Simulation summary

Calculations on tetragonal sodium lutetium tetrafluoride (NaLuF₄) (I4₁/amd) with DFT-r2SCAN yield a density of 6.05 g/cm³ and an E_coh per atom of 5.42 eV per atom. With DFT-r2SCAN, we obtain for tetragonal ScSiSe (P4/nmm) a G of 51 GPa and a Young's modulus E of 127 GPa. Calculations on trigonal Al₆Si₆B₇N₇Se₆ (P3) with DFT-HSE06 yield a calculated smallest direct gap of 2.53 eV. Calculations on trigonal Hf₂MgN₃ (P-3m1) with r²SCAN, for the best-conducting or the mean polarisation yield a photon energy at which the interband ε2 reaches 1 for the best-conducting or the mean polarization of 1.61 eV and a lowest plasmon resonance energy (max-conductivity or avg. polarization) of 1.65 eV. With DFT-r2SCAN, we obtain for the (001) facet of monoclinic Zn₂HgK₂GeTe₆ (C2/c) a γ_surf of 0.16 J/m². Calculations on tetragonal SnCs₂BrCl₅ (I4mm) with DFT-r2SCAN yield an average volume per atom of 32.9 A^3/atom. Calculations on orthorhombic HfOBr₂ (Imm2) with DFT-r2SCAN yield a calculated smallest direct gap of 2.88 eV. With DFT-r2SCAN, we obtain for tetragonal PdNi₂Sb (I4/mmm) a density of 10.36 g/cm³, a formation energy ΔEcp relative to the most competing phases of 84 meV per atom, an E_coh per atom of 4.12 eV per atom and a density of states at the Fermi level of 0.35 per eV per atom. Calculations on cubic Nb₁₆Ca₁₂Ba₃CsO₄₈ (Fm-3) with DFT-r2SCAN yield a calculated band-gap energy of 0.00 eV. Calculations on tetragonal Ta₂TiO₃ (P4/mmm) with r²SCAN+U yield a G of 158 GPa and a Young's modulus E of 396 GPa. With DFT-r2SCAN, we obtain for tetragonal TaCuLi₂Te₄ (P-42m) (temperature: 300) a lattice contribution to the thermal conductivity at 300 K, maximized over direction (Boltzmann equation, r2SCAN functional) of 5.11 W/m-K, an isotopically pure average lattice thermal conductivity at 300 K (r2SCAN, BTE) of 3.08 W/m-K, a four-phonon contribution to the total scattering rate of heat-carrying phonons at 300 K (r2SCAN) of 32 %, a thermal-conductivity-weighted median phonon mean free path at 300 K from r2SCAN BTE calculations of 91.1 nm, a lattice thermal conductivity along the a axis at 300 K from the Boltzmann transport equation with r2SCAN of 2.00 W/m-K and a component of the lattice thermal conductivity tensor along b at 300 K (DFT-r2SCAN, BTE) of 2.00 W/m-K. With DFT-r2SCAN, we obtain for monoclinic Cd₃HgGeTe₆ (P2₁) a lattice thermal conductivity along the a axis at 300 K from the Boltzmann transport equation with r2SCAN of 1.01 W/m-K, a component of the lattice thermal conductivity tensor along b at 300 K (DFT-r2SCAN, BTE) of 1.08 W/m-K, a c-axis phonon thermal conductivity κph at T = 300 K (Boltzmann transport equation, r²SCAN meta-GGA) of 0.97 W/m-K, a thermal-conductivity-weighted median phonon mean free path at 300 K from r2SCAN BTE calculations of 103.3 nm, an isotopically pure average lattice thermal conductivity at 300 K (r2SCAN, BTE) of 1.02 W/m-K and a τ_4ph⁻¹/τ_tot⁻¹ for heat-carrying modes (r2SCAN-BTE, T = 300 K) of 16.1 %. Calculations on trigonal TiUPa (P-3m1) with DFT-r2SCAN yield a density of 14.29 g/cm³, an E_coh per atom of 5.53 eV per atom and a density of states at the Fermi level of 0.931 per eV per atom. With linear response in r²SCAN, we obtain for cubic zirconium(III) nitride an e-ph coupling parameter λ from the r²SCAN meta-GGA of 0.84. As measured, it has an electron–phonon coupling constant of 0.67. Calculations on monoclinic strontium dioxide (SrO₂) (C2/c) with DFT-HSE06 yield a calculated band-gap energy of 5.08 eV. With Boltzmann transport in two models of scattering (r²SCAN's bands fitted to HSE06's, with spin-orbit coupling), we obtain for WC-type hafnium monosulfide a two-signed thermoelectric power at T = 300 K of -9 μV K⁻¹. Calculations on rhombohedral CuNa₅Sb₂ (R-3m) (carriers: holes, per-atom: 0.05) with DFT-r2SCAN yield a r2SCAN Tc for p-type doping of 0.05 holes per atom of 0.0 K, a superconducting Tc from an anisotropic r2SCAN calculation at a hole concentration of 0.05 per atom of 0.0 K, a r2SCAN electron-phonon coupling constant λ at a doping of 0.05 holes per atom of 0.19 and an Allen–Dynes log-average phonon frequency (0.05 holes/atom, r2SCAN) of 10.4 meV. Calculations on trigonal Be₅ZnO₆ (P31m) with DFT-r2SCAN yield an average volume per atom of 7.5 A^3/atom. With DFT-r2SCAN, we obtain for rhombohedral Ga₃In₅Sr₃BaGe₁₅ (R3) a bulk modulus K of 49 GPa. With DFT-HSE06, we obtain for triclinic Cs₂I₄O₁₁ (P1) an average volume per atom of 19.9 A^3/atom. Measurements on Cs2I4O11 (P21/c) find a volume of 19.29 Å³/atom (293 K, diffraction). Calculations on trigonal Sc₄CaB₄ON₂ (P3m1) with DFT-r2SCAN yield a formation energy from the elements of -1.65 eV per atom. Calculations on the (001) surface of Pt5SiSb (P4/mmm) with DFT-r2SCAN yield a vacuum work function of 4.63 eV. Calculations on monoclinic ordered Sn₀.₅Ge₀.₅Se (P2₁/c) (temperature: 300) with r²SCAN+rVV10 yield a c-axis phonon thermal conductivity κph at T = 300 K (Boltzmann transport equation, r²SCAN meta-GGA) of 1.93 W/m-K. With r²SCAN+rVV10, from the Fermi surface, we obtain for rhombohedral Bi₃SnAs₆ (R3m) a mean plasma frequency of 2.76 eV. With r²SCAN+rVV10 with the gap of HSE06, with independent particles, we obtain for trigonal Pb₂AgLi₃Te₄ (P3m1) a film k at 365 nm of 2.45 and a film n at 365 nm of 4.08. Calculations on trigonal CaAs₂O₆ (P-31m) (temperature: 300) with DFT-HSE06 yield a lattice thermal conductivity along the c axis at 300 K (BTE, HSE06) of 7.52 W/m-K. Calculations on rhombohedral Sc₈O₇N (R-3m) with DFT-r2SCAN yield a density of 4.57 g/cm³, a formation energy ΔEcp relative to the most competing phases of 74 meV per atom, an E_coh per atom of 6.59 eV per atom and a density of states at the Fermi level of 0.38 per eV per atom. With DFT-r2SCAN, we obtain for monoclinic ReGe₂ (C2/m) a bulk modulus K of 172 GPa. With DFT-r2SCAN, we obtain for rhombohedral Ti₅HfB₄N₄ (R-3m) a formation energy from the elements of -1.54 eV per atom. With DFT-HSE06, we obtain for α-Al2O3 (R-3c) a calculated band-gap energy of 8.16 eV. As measured, Al2O3 (R-3c) has a band gap of 8.8 eV (α, 300 K). With DFT-r2SCAN, we obtain for tetragonal Mg₂Ba₃As₂F₄ (I4/mmm) a formation energy from the elements of -2.83 eV per atom. Calculations on La2Mg14Ga3 (R-3m) with DFT-r2SCAN yield a formation energy from the elements of -0.19 eV per atom.